Crystal; Space group; System; Functional; Result; lab value
InSbS₃; R3m; -; r²SCAN+rVV10; total magnetic moment per atom 0.00 μ_B/atom; -
YInTeSe; R3m; temperature: 300; r²SCAN+rVV10; κL along c at 300 K (r2SCAN-BTE) 0.80 W/mK; -
Al₂(CN₂)₃; R3̄c; -; r²SCAN, Reuss's bound at 300 K; bulk modulus (Reuss bound) at 300 K calculated with r²SCAN 92.9 GPa; -
β-As₂Te₃; R3̄m; -; HSE06; calculated smallest direct gap 0.41 eV; As2Te3 (C2/m): band gap 1.0 eV (298 K)
AlF₃; Im3̄; temperature: 300; Boltzmann equation in PET-MAD, on a structure that the potential relaxed and DFT didn't; "average phonon thermal conductivity at 300 K from Boltzmann transport with an ML potential 13.83 W/mK; BTE-calculated κ_latt in the direction of easiest heat flow at 300 K (ML interatomic potential) 13.83 W/mK; min. principal κL (300 K, BTE, MLIP) 13.83 W/mK; ratio of κL along the most conductive direction to that along the least conductive at 300 K (Boltzmann transport, ML interatomic potential) 1.00; Tr(κL)/3 of the isotope-pure crystal at 300 K from the phonon Boltzmann equation with an ML interatomic potential 13.83 W/mK; phonon ⟨Γ/ω⟩ at 300 K (MLIP, BTE) 1.34 %"; AlF3 (phase not stated): thermal conductivity 0.31 W/(m K) (cross-plane, 0.194-0.544 um film on sapphire)
Ho₁₃Cr₅Sb₆O₄₂; P1; -; r²SCAN+U; heat of formation -3.06 eV/atom; -
As₂Te₂Se; P2₁; temperature: 300; r²SCAN+rVV10; κL along c at 300 K (r2SCAN-BTE) 0.87 W/mK; -
BeSiO₃; Cc; -; r2SCAN; "crystallographic density Dx 2.68 g/cm3; signed distance to the hull of all other phases (positive above) 92 meV per atom; E_coh 6.32 eV/atom"; -
weberite Sr₂Sb₂O₇; -; -; HSE06; calculated E_gap 3.34 eV; band gap 3.86 eV (powder, UV-vis diffuse reflectance)
GaS; R-3m; -; r2SCAN; "shear elastic modulus 17 GPa; E 42 GPa"; -
Na₅Sb; Pmmn; -; r2SCAN; average volume per atom 32.6 Å³ per atom; -
TiMoC₂(311̄) surface; C2/m; -; r2SCAN; electron work function 3.89 eV; -
AlTiTaO₆; P4₂nm; -; r²SCAN+U; bulk elastic modulus 237 GPa; -
Lu₆Hf₂V₅Re₃B₃₂; Pm; -; HSE06; average volume per atom 9.7 Å³ per atom; -
Zn3BeSi2O8; R3; -; r²SCAN, quasi-harmonic to first order; "r2SCAN-calculated average linear thermal expansivity at T = 300 K 1.8 ×10⁻⁶ K⁻¹; r²SCAN mean coefficient of linear thermal expansion (CLTE) between 300 and 1000 K 3.5 ×10⁻⁶ K⁻¹; thermodynamic Gruneisen parameter γth at T = 300 K from the r2SCAN meta-GGA 0.31; constant-volume thermal pressure coefficient at 300 K from the r2SCAN functional 0.75 MPa/K; linear thermal expansion coefficient along the a axis at 300 K (r2SCAN) 1.4 ×10⁻⁶ K⁻¹; linear thermal expansion coefficient along the b axis at 300 K (r2SCAN) 1.4 ×10⁻⁶ K⁻¹"; -
D8m Mo₅Si₃; -; -; isotropic Eliashberg theory in r²SCAN; r2SCAN superconducting transition temperature from isotropic Eliashberg theory including any spin-orbit correction 1.3 K; -